Crystal, Symmetry, Case, Functional, Cell volume per atom [Å³/atom], lab value
TiNb₂HfC₄, C2/m, -1.5% biaxial strain parallel to (100), MACE-MPA-0 (machine-learned potential), 11.2, -
Sn₂Si₃C₅, R3m, -, GGA-PBEsol, 12.5, -
Fe₂LiNaF₆, Amm2, under uniaxial strain of -1% in the [100] direction, GGA-PBEsol, 10.6, -
FeAsS, P2₁/c, +1% biaxial strain parallel to (100), PET-MAD-S 1.6 (machine-learned potential), 14.5, unstrained FeAsS (P21/c): volume 14.62 Å³/atom (diffraction)
Sn₂TiN₄, I4̄2d, -, PET-MAD-S 1.6 (machine-learned potential), 14.3, -
MnFeCuO₄, Imma, -, GGA-PBE, 10.3, -
TiCa₂SiO₆, P4/mmm, "P4/mmm ordering, 67% unlike pairs", PET-OMAD-S (machine-learned potential), 10.2, TiCa2SiO6 (Fm-3m): volume 10.17 Å³/atom (diffraction)
Al₈P₂As₃Sb₃, P3m1, under uniaxial strain of -2.4% in the [0001] direction, GGA-PBE, 24.8, -